Computed values

We ran PET-OMAD-S (machine-learned potential) on TaAlW₂ intermetallic (No. 225) (remark: without LO-TO splitting) and found that its ω_max(Γ) is 311 cm⁻¹. We ran DFT (PBEsol) on strontium tin telluride (Sr₄SnTe₅) (No. 139) (remark: without LO-TO splitting) and found that its ω_max(Γ) is 141 cm⁻¹. We ran MACE-MPA-0 (machine-learned potential) on RuNiAl₂ intermetallic (No. 65) (remark: without LO-TO splitting) and found that its ω_max(Γ) is 402 cm⁻¹. When Se₄TeZn₅ (No. 160) is calculated with Stillinger-Weber (force field) (remark: without LO-TO splitting), the ω_max(Γ) is 329 cm⁻¹. We ran PET-MAD-S 1.6 (machine-learned potential) on CN₄Si₂ (No. 41) (-1.2% axial strain in the [100] direction) (remark: without LO-TO splitting) and found that its ω_max(Γ) is 2268 cm⁻¹. When Ga3Al2P2Sb3 (R3m) is calculated with HISS (remark: without LO-TO splitting), the ω_max(Γ) is 406 cm⁻¹. When Hf₂Al intermetallic (No. 189) is calculated with DFT (r2SCAN) (remark: without LO-TO splitting), the ω_max(Γ) is 331 cm⁻¹. We ran DFT (r2SCAN) on zirconium palladium oxide (ZrPd₂O₆) (No. 162) (+0.5% axial strain in the [11̄00] direction) (remark: without LO-TO splitting) and found that its ω_max(Γ) is 726 cm⁻¹. We ran DFT (PBEsol) on BaMg3Te4 (P63/mmc) (remark: without LO-TO splitting) and found that its ω_max(Γ) is 260 cm⁻¹. When CdMg₃S₃Se (No. 8) is calculated with PET-MAD-S 1.6 (machine-learned potential) (remark: without LO-TO splitting), the ω_max(Γ) is 343 cm⁻¹. We ran DFT (r2SCAN) on F₆PTl (No. 166) ((0001)-plane biaxial strain: +1.6%, cell clamped out of plane) (remark: without LO-TO splitting) and found that its ω_max(Γ) is 796 cm⁻¹. When magnesium tin fluoride (MgSnF₆) (No. 148) is calculated with r2SCAN+D3(BJ) (remark: without LO-TO splitting), the ω_max(Γ) is 626 cm⁻¹. When cadmium manganese sulfide (Cd₂MnS₃) (No. 186) is calculated with PET-OMat-S (machine-learned potential) (remark: not the ground state; without LO-TO splitting), the ω_max(Γ) is 307 cm⁻¹. We ran PET-OMat-S (machine-learned potential) on TaAu intermetallic (No. 123) (lattice fixed to that of TaPt) (remark: without LO-TO splitting) and found that its ω_max(Γ) is 174 cm⁻¹. We ran MACE-MPA-0 (machine-learned potential) on TaAu₃ intermetallic (No. 129) (remark: without LO-TO splitting) and found that its ω_max(Γ) is 118 cm⁻¹. We ran DFT (PBEsol) on silver indium antimonide (AgInSb₂) (No. 25) (remark: without LO-TO splitting) and found that its ω_max(Γ) is 103 cm⁻¹. In the lab, unstrained CuI (F-43m) shows a highest zone-centre phonon of 133 cm⁻¹ (single crystal, 80 K, Raman). When copper iodide (CuI) (No. 216) (lattice fixed to that of CuAt) is calculated with hybrid DFT (HSE06) (remark: without LO-TO splitting), the ω_max(Γ) is 85 cm⁻¹. Measurements on unstrained InSe (P-6m2) find a highest zone-centre phonon of 226 cm⁻¹ (Raman scattering). We ran DFT (LDA) on epsilon-InSe (+2.4% axial strain in the [0001] direction) (remark: without LO-TO splitting) and found that its ω_max(Γ) is 231 cm⁻¹. We ran hybrid DFT (HSE06) on V₅Mo intermetallic (No. 123) (remark: without LO-TO splitting) and found that its ω_max(Γ) is 287 cm⁻¹. When YPd intermetallic (No. 63) (-1.2% axial strain in the [010] direction) is calculated with MEAM (force field) (remark: without LO-TO splitting), the ω_max(Γ) is 210 cm⁻¹. When BiMoSb (No. 139) is calculated with rVV10 (remark: without LO-TO splitting), the ω_max(Γ) is 229 cm⁻¹. We ran DFT (PBEsol) on cesium potassium gold fluoride (Cs₂KAuF₆) (No. 225) (remark: doubtful: the cells may be in different spin or electronic states, so their differences needn't come from the stated change; without LO-TO splitting) and found that its ω_max(Γ) is 464 cm⁻¹. We ran DFT (PBEsol) on OsGa₃ intermetallic (No. 136) (biaxially strained by -2.4% in the (001) plane) (remark: without LO-TO splitting) and found that its ω_max(Γ) is 345 cm⁻¹. We ran SevenNet-l3i5 (machine-learned potential) on Hf₅Cd intermetallic (No. 123) (+1% axial strain in the [100] direction) (remark: without LO-TO splitting) and found that its ω_max(Γ) is 128 cm⁻¹.